Computed values

Crystal  Space group  System  Functional  Remark  Volume [Å³/atom]  measured
Mg2PtGa  F-43m  -  DFT (r2SCAN)  -  16  -
Ta2Nb4C3  P-3m1  -0.75% uniaxial strain along [1-100]  DFT (PBE)  -  14  -
CdPbSSe  R3m  -1% biaxial strain in the (10-10) plane  rev-vdW-DF2  -  25  -
CaIrS2O  Cmcm  at 7.5 GPa  DFT (PBE)  -  15  -
KNbH3  Pm-3m  -1% biaxial strain in the (111) plane  DFT (PBE)  -  12  -
YAlO3  R-3c  -  PET-MAD-S 1.6 (machine-learned potential)  -  10  YAlO3 (P63/mmc): volume 12.34 Å³/atom (diffraction)
BaTiO3  Amm2  +2% biaxial strain in the (001) plane  DFT (LDA)  -  13  unstrained BaTiO3 (Amm2): volume 12.85 Å³/atom (diffraction)
BaSrZr2O6  Amm2  -0.5% uniaxial strain along [001]  rigid-ion Morse (force field)  doubtful  15  -